First-principles data

With HSE06 hybrid DFT, we obtain for SrNi3Si2 (#194) a density of states within about 0.4 eV of the Fermi level of 0.326 states/eV per atom.

Calculations on the (11-20) surface of Sn2Ge3Se2Te3 (#160) (6.3 Å film) with HSE06 hybrid DFT yield a surface energy of 0.30 J/m².

Calculations on a neutral O vacancy defect (VO) in Ruddlesden–Popper antiperovskite Li7O2Br3 (24-atom cell) with HSE06 hybrid DFT yield a computed widest gap near the Fermi level of 3.510 eV and a computed gap between filled and empty levels of 2.212 eV.

Calculations on the (010) surface of Cu3AsSe4 (#31) (13.4 Å film) with r2SCAN meta-GGA yield a density of states within about 0.2 eV of the Fermi level of 0.487 states/eV per atom.

Calculations on Zr2N2O (#12) with DFT (PBEsol) yield a computed band gap of 1.73 eV.

Calculations on N replacing C (NC) (next to 3 Hf and 1 Ta) in HfTaSi2C4 (#156) (25% N) with PBEsol+SOC yield a density of states within about 0.4 eV of the Fermi level of 0.260 states/eV per atom.

Calculations on a neutral Cu vacancy defect (VCu) (site 1 of 2) in Pt2Cu3 (#12) (30-atom cell, Pt-rich) with HSE06 hybrid DFT (remark: doubtful: it includes the strain energy of another functional's geometry) yield a defect formation energy of 1.15 eV.

Calculations on WTi2VC4 (#160) with HSE06 hybrid DFT yield a density of states within about 0.2 eV of the Fermi level of 0.329 states/eV per atom.

With HSE06+D3(BJ), we obtain for a sheet of InGaS3 (Cmc21) (2 layers) a computed smallest direct gap of 3.106 eV. Experimentally, bulk InGaS3 (P61) has a band gap of 2.73 eV (imaging spectroscopic ellipsometry).

With r2SCAN meta-GGA, we obtain for the (001) surface of ZrTiGe (#139) (7.4 Å film) a mean distance to the nearest neighbour of 2.728 Å, a distance between the film's outermost nuclei of 4.993 Å and a shortest distance between two atoms of 2.695 Å.

Calculations on TiV2Mn (Immm) with MACE-MPA-0 (machine-learned potential) yield an energy of formation of -0.18 eV per atom.

With DFT (PBEsol), we obtain for the (10-10) surface of Sr6ZnBi2 (P-62m) (15.3 Å film) a surface energy of 0.46 J/m².